Formula; Space group; System; observed; Method; Remark; Result
PbSnTe2; No. 38; antimony-for-tin substitution, 1 in every 6 substituted; -; r2SCAN+rVV10; -; "lattice constant a 4.598 Å; lattice constant b 4.495 Å; lattice constant c 12.54 Å; mean distance from the doped site to its 5 nearest neighbours 3.087 Å; change in volume per atom -1.204 %"
L12 Au3Cu; -; palladium-for-copper substitution, x_Pd = 12.5%; -; r²SCAN; -; density of states within about 0.4 eV of the Fermi level 0.277 states/eV per atom
Ga3AlP3As; No. 25; (010) surface, 9.7 Å thick layer; -; PBEsol; -; surface energy 0.86 J/m2
Ba3Ni2O6; I4/mmm; (101) surface, 7.6 Å film; -; PBEsol; doubtful; surface energy 0.72 J/m2
YClBr2; No. 12; -; -; HISS; -; calculated smallest direct gap 5.670 eV
Sr4Ti4O11; Pmm2; -; -; PBEsol+DMFT; -; "largest lasting moment of a d shell in the paramagnet 0.194 μB; largest instantaneous moment of a d shell 1.275 μB"
AgCuS; Pnma; -; AgCuS (Pmc21): volume = 17.58 Å³/atom (13 K, diffraction); r²SCAN; -; volume 17.8 Å³/atom
monoclinic La2SiO5; -; bismuth-for-silicon substitution, 1 in every 4 substituted; -; r2SCAN+D3(BJ)-ATM; -; "net spin moment of the cell 1 μB; largest spin moment on one atom 0.399 μB"
Ca5CoO6; No. 12; fluorine-for-oxygen substitution (site 2 of 2), 1 in every 18 substituted; -; r²SCAN; -; "net spin moment of the cell 8 μB; largest spin moment on one atom 2.630 μB"
Sr2CaZn3Sn4; No. 21; barium-for-strontium substitution, 1 in every 6 substituted; -; r2SCAN+rVV10; doubtful: it includes the strain energy of another functional's geometry; substitution energy -0.28 eV
WRh3; No. 194; tin-for-tungsten substitution, 1 in every 6 substituted; -; vdW-DF3-opt1; -; density of states within about 0.4 eV of the Fermi level 0.720 states/eV per atom
In2GaAlN4; Amm2; neutral In vacancy, 32-atom cell, from the pure elements; -; BEEF-vdW; doubtful: it includes the strain energy of another functional's geometry; formation energy 5.06 eV